DFT results

At the hybrid DFT (HSE06) level, V_Sr⁰ in SrHOI (space group C2/m) (32-atom cell) (remark: doubtful: the moment doesn't fit the electron count, so bands are partly filled on this k-mesh) shows a theoretical width of the largest electronic gap close to EF of 4.187 eV, a theoretical occupied-unoccupied gap of 0.000 eV, a total spin magnetic moment of the cell of 1 μB and a largest single-site spin moment (m_max) of 0.571 μB. Measurements on undoped SrHfO3 (cubic perovskite, Pm-3m) find a band gap of 6.1 eV. At the r²SCAN+D3(BJ) level, In_Sr (4-fold site) in strontium hafnium oxide (space group Cmcm) (1 in 8) shows a theoretical width of the largest electronic gap close to EF of 2.030 eV and a theoretical occupied-unoccupied gap of 0.619 eV. When undoped Sr2TiO4 (I4/mmm) is measured, the band gap is 3.5 eV (powder, UV-Vis against BaSO4). According to DD-r²SCANH, Te substituting for Ti in Ruddlesden-Popper Sr2TiO4 (space group I4/mmm) (1 in 5) (remark: doubtful) has a theoretical width of the largest electronic gap close to EF of 2.427 eV. Experimentally, undoped AlSb (F-43m) has a band gap of 1.68 eV (27 K). According to DD-r²SCANH, Pb_Al in cubic aluminium antimonide (1 in 27) (remark: doubtful: the k-mesh, or the interpolation on it, may be too coarse) has a theoretical width of the largest electronic gap close to EF of 0.336 eV, a total spin magnetic moment of the cell of 1 μB and a largest single-site spin moment (m_max) of 0.088 μB.